Computed values

Calculations on AgSbSeS (R3m, rhombohedral) with PET-OMAD-S (machine-learned potential) (remark: without LO-TO splitting) yield an ω_max(Γ) of 211 cm⁻¹.
With HSE06+D3, we obtain for C6H4BrNO (P2_1/c, monoclinic) (at 2 GPa) a me* of 4.48 m₀.
Calculations on Hf5Pd (Cmmm, orthorhombic) (-0.5% uniaxial strain along [100]) with DFT-r2SCAN yield a volume of 20.6 A^3/atom.
Calculations on HfZrPdS6 (P1, triclinic) (-1% biaxial strain in the (010) plane) with rev-vdW-DF2 (remark: doubtful) yield a hole effective mass mh* harmonically averaged over directions of 1.486 m₀.
Calculations on Sc3Au2Cu (P-3m1, trigonal) with DFT-PBEsol yield a C33 of 171.2 GPa, a C44 of 36.21 GPa, a Poisson's ratio from the Hill-averaged bulk and shear moduli of 0.341, a longitudinal sound velocity vl (polycrystalline) of 4.251 km s⁻¹, a polycrystalline transverse sound velocity of 2.086 km s⁻¹ and a Debye temperature (elastic) of 265.1 K.
Calculations on YLuCl2Br4 (C2, monoclinic) with HSE06+D3 yield a shortest Y nearest-neighbour distance of 2.641 Å and a distance from yttrium to the furthest atom in its first coordination sphere of 2.796 Å.
With DFT (LDA), we obtain for Sc3Cd2In (P4/mmm, tetragonal) a volume of 20.5 A^3/atom.
Calculations on Ba3In2O6 (I4/mmm) (-0.8% biaxial strain in the (001) plane) with DFT-r2SCAN yield a volume of 17.2 A^3/atom. In the lab, unstrained Ba3In2O6 (I4/mmm) shows a volume of 17.33 Å³/atom (diffraction).